Computed values

Ge$_{2}$STe [Cm, no. 8], -2.25% equibiaxial strain in (100), other strain components zero by LDA -> calculated band gap 0.2 eV
MgZn$_{4}$O$_{5}$ [R3m, no. 160], pressure: 10 GPa by GGA-PBEsol -> hole mass (harmonic mean over directions) 0.587 m_e
In2GaAs3 [I-4m2], +3% biaxial strain in the (001) plane, other dimensions held by PBE+D3 -> energy relative to the unstrained cell 17.76 meV/atom, mean in-plane stress, positive in tension 3.195 GPa
InSbTe$_{3}$, isolated sheet, +2% uniaxial strain along the shortest lattice vector by PBE+D3 -> energy relative to the unstrained cell 1.145 meV/atom, uniaxial stress, positive in tension 0.739 N/m
CdSc2SnO6 [P-6m2], at 9 GPa by LDA -> volume 12 Å³/atom
LaAg$_{2}$ [P6/mmm, no. 191] by GGA-PBEsol -> density of states within about 0.2 eV of the Fermi level 0.883 states/eV per atom, mean Fermi velocity 4.201 10⁵ m/s
Ge3Si [R-3m], +1.5% biaxial strain in the (0001) plane, other dimensions held by GGA-PBE -> energy relative to the unstrained cell 5.457 meV/atom, mean in-plane stress, positive in tension 2.431 GPa
rhombohedral YOF [R-3m], +1.2% biaxial strain in the (0001) plane by GGA-PBEsol -> hole mass (harmonic mean over directions) 2.525 m_e, energy relative to the unstrained cell 1.911 meV/atom, mean in-plane stress, positive in tension 2.891 GPa
VMnP$_{2}$S$_{6}$ [C2, no. 5] by r2SCAN+rVV10 -> net magnetic moment 0.2 μB/atom
ruthenium diselenide [Pnnm, no. 58], [010] axis strained by -2.4%, remaining dimensions unchanged by GW (G0W0@PBE) -> calculated band gap 0.8 eV; vs expt.: unstrained RuSe2 (Pa-3): band gap = 0.9 eV
AlCu [P-1, no. 2], [001] axis strained by +2%, remaining dimensions unchanged by r²SCAN -> density of states within about 0.2 eV of the Fermi level 0.207 states/eV per atom, energy relative to the unstrained cell 3.989 meV/atom, uniaxial stress, positive in tension 4.626 GPa
Na$_{2}$PO$_{8}$Cl [P3, no. 143] by r²SCAN (remark: doubtful: it includes the strain energy of another functional's geometry) -> formation energy -1.0 eV/atom
CaMgPCl [R3m, no. 160] by PBE+D3(BJ) (remark: doubtful) -> mean electron effective mass 0.52 m_e
spinel zinc thiochromite [Fd-3m, no. 227], uniaxial strain ∥ [001]: -1% by WC -> largest spin moment on one atom 3.044 μB
MnTi2O4 [Fd-3m] by LDA -> net magnetic moment 0.6 μB/atom
rock-salt lead telluride by GGA-PBE -> volume 35 Å³/atom; vs expt.: volume = 33.60 Å³/atom (diffraction)
MgHfO3 [Cmce] by r²SCAN -> calculated smallest direct gap 3.961 eV
fluorite-type silica by r²SCAN (remark: doubtful: it includes the strain energy of another functional's geometry) -> energy relative to the P212121 structure 1315 meV/atom
MnCoPd2 [Pmmm] by AM05 -> calculated band gap 0.0 eV
SnGeSi2O8 [P1], -0.75% uniaxial strain along [001] by r²SCAN -> mean electron effective mass 0.69 m_e
Ti$_{5}$Ga$_{4}$ [P6$_{3}$/mcm, no. 193], (0001) plane strained biaxially by -1.6% by GGA-PBEsol -> calculated band gap 0.0 eV
tin monoxide, isolated sheet by GGA-PBE -> ionization energy 5.3 eV
ilmenite-type zinc metastannate [R-3, no. 148], (10-10) plane strained biaxially by +0.5% by GGA-PBEsol -> volume 12 Å³/atom
HfGeSi4N8 [I-4], -4.5% biaxial strain in the (001) plane, other dimensions held by PET-MAD-S 1.6 (machine-learned potential) -> energy relative to the unstrained cell 78.88 meV/atom, mean in-plane stress, positive in tension -28.47 GPa